compound	space group	case	functional	remark	result	measured
orthorhombic magnesium fluoride (MgF₂)	Imma	starting from the Imma phase	PBE	-	calculated band gap 6.40 eV	MgF2 (P42/mnm): band gap 12.2 eV
tetragonal CaHgBiF	P4/nmm	using the CaCdBiF cell parameters	PBEsol	-	density of states within about 0.2 eV of the Fermi energy 0.166 states/eV per atom	-
CuPt-ordered Ga2AsSb	R3m	+3% uniaxial strain along [0001]	MACE-MPA-0 (machine-learned potential)	-	volume per atom 27.3 Å3/atom	-
hexagonal NaNbSeS	P6̄m2	ε = -2.25% along [0001], all other strain components zero	HSE06	doubtful: the step to a band edge, which was taken from another method's bands, may not hold here	calculated band gap 1.13 eV	-
GeSn3O4	Cm	at 2 GPa	GLLB-SC	-	calculated min. direct gap 2.732 eV	-
hexagonal WSeTe	P6̄m2	-	MS2	doubtful: it includes the strain energy of another functional's geometry	formation energy -0.31 eV/atom	-
monoclinic Ge₃C	P2/m	(001) biaxial strain, ε = +2.4%	PBE	-	volume per atom 18.9 Å3/atom	-
Ga2ScB3P6	P3m1	-	PW91	doubtful	density of states within about 0.4 eV of the Fermi energy 0.197 states/eV per atom	-
tetragonal PtCdSeTe	P4/mmm	-	r2SCAN	doubtful	average Fermi velocity 9.929 10⁵ m/s	-
monoclinic Sc₄Ga₃BN₈	Pm	-	PET-OMat-S (machine-learned potential)	-	volume per atom 12.4 Å3/atom	-
orthorhombic Mg₁₄SiBi	Amm2	(001) biaxial strain, ε = +0.75%	PET-OMAD-S (machine-learned potential)	-	volume per atom 22.5 Å3/atom	-
orthorhombic SnPbS₂	Imma	-	PBEsol	-	energy difference ΔE with respect to the P4/mmm ordered configuration -1.395 meV atom⁻¹	-
tetragonal LuIn₂Al	P4/mmm	-	PBEsol	-	formation energy -0.36 eV/atom	-
WMoTe4	P-6m2	-3% biaxial strain in the (0001) plane	rev-vdW-DF2	-	strain perpendicular to the (0001) plane 1.566 %	-
rhombohedral HfSi₃O₈	R3m	-	PBEsol	-	volume per atom 19.9 Å3/atom	-
CuNbO3	R3c	-	PBEsol	-	formation energy -1.99 eV/atom	-
monoclinic ordered Hf₀.₅Zr₀.₅VS₄	P2/m	AFM, alternating (001) planes	r2SCAN+rVV10	-	density of states within about 0.4 eV of the Fermi energy 0.393 states/eV per atom; largest on-site spin moment 1.220 Bohr magnetons	-
Sr2TiNbO6	P4/mmm	+2.4% biaxial strain in the (110) plane	SCAN	-	density of states within about 0.2 eV of the Fermi energy 0.225 states/eV per atom	-
trigonal selenium (Se)	P3₁21	(0001) biaxial strain, ε = +1%	PET-MAD-S 1.6+D3(BJ) (machine-learned potential)	doubtful: it relaxed to a cell whose proportions differ from the given one's by over 8%	volume per atom 28.1 Å3/atom	unstrained Se (P3121): volume 27.26 Å³/atom (diffraction)
trigonal silicon carbide (SiC)	P3m1	-	PET-OMAD-S (machine-learned potential)	-	volume per atom 10.3 Å3/atom	SiC (R3m): volume 10.35 Å³/atom (diffraction)
monoclinic Mo₃ReS₅Se₃	Pm	ε = +2% along [010], all other strain components zero	GFN1-xTB (tight binding)	doubtful: it relaxed to a cell whose proportions differ from the given one's by over 8%	density of states within about 0.4 eV of the Fermi energy 0.232 states/eV per atom; total energy per atom referenced to zero strain 2.918 meV atom⁻¹; σ_uniaxial (tensile > 0) 2.499 GPa	-
monoclinic Sn₂C₃Si₃	Cm	+2.25% axial strain in the [001] direction	r2SCAN	-	density of states within about 0.2 eV of the Fermi energy 0.138 states/eV per atom; total energy per atom referenced to zero strain 5.325 meV atom⁻¹; σ_uniaxial (tensile > 0) 4.974 GPa	-
w-indium(III) nitride	-	-	PET-OMat-S+D3(BJ) (machine-learned potential)	-	compression modulus 128 GPa	bulk modulus 125.5 GPa (wurtzite, fitted with unusually high pressure derivative 12.7, angle-dispersive X-ray diffraction)
rhombohedral LaAsAl₂O₆	R32	-	PBE	-	formation energy -2.50 eV/atom	-
rhombohedral TiW	R3	-	rSCAN	-	density of states within about 0.2 eV of the Fermi energy 0.799 states/eV per atom	-
trigonal PbSi₅C₆	P3m1	-	PET-MAD-S 1.6 (machine-learned potential)	-	elastic stiffness coefficient c44 110.1 GPa	-
tetragonal InGaO₃	I4/mcm	at p = 5 GPa	PBEsol	-	calculated band gap 0.53 eV	InGaO3 (β-Ga2O3 type, C2/m) at ambient pressure: band gap 3.3 eV (approximate)
Mo4SSe4Te3	P3m1	+2% biaxial strain in the (0001) plane	PBE+D3(BJ)	-	volume per atom 21.6 Å3/atom	-
orthorhombic lanthanum gallate (LaGaO₃)	Imma	-	PBEsol	-	lattice parameter a 5.466 Å; cell parameter along the b axis 7.734 Å; unit cell dimension c 5.531 Å; D_calc 7.290 g/cc; mean nearest-neighbour (NN) spacing 2.054 Å; min. La–1NN distance 2.374 Å	LaGaO3 (perovskite, Pnma): density 7.208 g/cm³ (from unit-cell volume)
rhombohedral AuNi₃	R3̄m	-	WC	-	density of states within about 0.2 eV of the Fermi energy 1.458 states/eV per atom; average Fermi velocity 2.355 10⁵ m/s; spin polarization near E_F -74.32 %; largest on-site spin moment 0.695 Bohr magnetons	-
rhombohedral TaTiSi₂	R3̄m	(0001) biaxial strain, ε = -2%	PBEsol	-	density of states within about 0.2 eV of the Fermi energy 0.562 states/eV per atom; average Fermi velocity 4.206 10⁵ m/s; total energy per atom referenced to zero strain 3.782 meV atom⁻¹; average of the two in-plane principal stresses (tension taken as positive) -2.159 GPa	-
rock-salt zirconium monoarsenide	-	(001) biaxial strain, ε = +1.5%	PBEsol	doubtful	total energy per atom referenced to zero strain 8.621 meV atom⁻¹	-